DFT-HSE06 run on FeSi-type RuGe, +1% isotropic strain within the (111) plane (remark: doubtful: the step to a band edge, which was taken from another method's bands, may not hold here) finished: calculated direct band gap = 0.680 eV; vs lab value: unstrained RuGe (B20 cubic, P213): band gap = 0.15 eV (ceramic, electrical resistivity)
B3LYP run on ZrS2 (space group P4_2/nmc, #137) finished: calculated direct band gap = 2.098 eV
DFT-PBE run on V2GaAlSe8 (space group C2, #5), ε_biax = +1.5% in the (001) plane, all other strains zero finished: calculated direct band gap = 0.167 eV
GW (G0W0 from PBE) run on wurtzite GaP finished: calculated direct band gap = 2.022 eV; vs lab value: GaP (P63mc): band gap = 2.19 eV (nanostructure, film, 10 K, photoluminescence excitation)
PBE0@PBE run on W4S3Se4Te (space group Cm, #8) finished: calculated direct band gap = 2.393 eV
PBE0@PBE run on alpha-PbO (space group P4/nmm, #129), +1.5% isotropic strain within the (001) plane finished: calculated direct band gap = 3.972 eV; vs lab value: unstrained PbO (P4/nmm): smallest direct gap = 2.84 eV (300 K, optical absorption)
DFT-r2SCAN run on SnK2GeCl6 (space group Pm, #6), -0.75% isotropic strain within the (100) plane finished: calculated direct band gap = 3.525 eV
HSE06@PBE run on ordered RuGe0.25Si0.75 (space group R3, #146) (remark: doubtful: the step to a band edge, which was taken from another method's bands, may not hold here) finished: calculated direct band gap = 0.349 eV
DFT-PBE run on GeSi2N4 (space group Cc, #9), ε_biax = +1% in the (010) plane, all other strains zero finished: calculated direct band gap = 3.017 eV
DFT-r2SCAN run on Al6PAs5 (space group Pm, #6), ε_biax = -4.5% in the (001) plane, all other strains zero finished: calculated direct band gap = 1.367 eV
HSE06@PBE run on GeSi5 (space group Pm, #6), [010]–[001] shear strain: +2.4% finished: calculated direct band gap = 1.131 eV
DFT-PBEsol run on cubic perovskite SnCsI3, under uniaxial strain of +2.4% in the [111] direction finished: calculated direct band gap = 0.151 eV
HSE06@PBE run on wurtzite MgO, under uniaxial strain of -0.8% in the [11-20] direction finished: calculated direct band gap = 5.111 eV; vs lab value: unstrained MgO (Fm-3m): band gap = 7.8 eV (direct)
HSE06@PBE run on Mo2SSe2Te (space group P21/m), +2.4% biaxial strain in the (001) plane, other dimensions held finished: calculated direct band gap = 1.656 eV
PBEsol0 run on InGaAlAs3 (space group P3m1) finished: calculated direct band gap = 1.247 eV
GW (G0W0 from LDA) run on B1 CaS, under uniaxial strain of +2% in the [001] direction finished: calculated direct band gap = 5.109 eV; vs lab value: unstrained CaS (Fm-3m): smallest direct gap = 5.3 eV
GW (G0W0 from PBE) run on ZnSiN2 (space group P3m1), +2% uniaxial strain along [0001] finished: calculated direct band gap = 1.631 eV
DFT-PBEsol run on Mg4S3Te (space group P3m1) finished: calculated direct band gap = 1.206 eV
PBE0@PBE run on Al2InN3 (space group Cm, #8), +2% isotropic strain within the (010) plane finished: calculated direct band gap = 3.142 eV
WC run on Cd5MgS3Te3 (space group Pm, #6), +2.4% isotropic strain within the (001) plane finished: calculated direct band gap = 0.593 eV
DFT (LDA) run on SiO2 (space group C2, #5) finished: calculated direct band gap = 7.268 eV; vs lab value: SiO2 (P42/mnm): optical gap = 8.75 eV (single crystal, 290 K, optical absorption threshold)
DFT-PBEsol run on TiSnO4 (space group Pnc2), -0.8% uniaxial strain along [010] finished: calculated direct band gap = 2.838 eV
DFT-HSE06 run on In6PAs5 (space group P3m1, #156), -2.4% isotropic strain within the (0001) plane finished: calculated direct band gap = 0.565 eV
DFT-HSE06 run on zinc-blende AlP (space group F-43m, #216), -1% isotropic strain within the (110) plane finished: calculated direct band gap = 4.262 eV; vs lab value: unstrained AlP (F-43m): smallest direct gap = 3.62 eV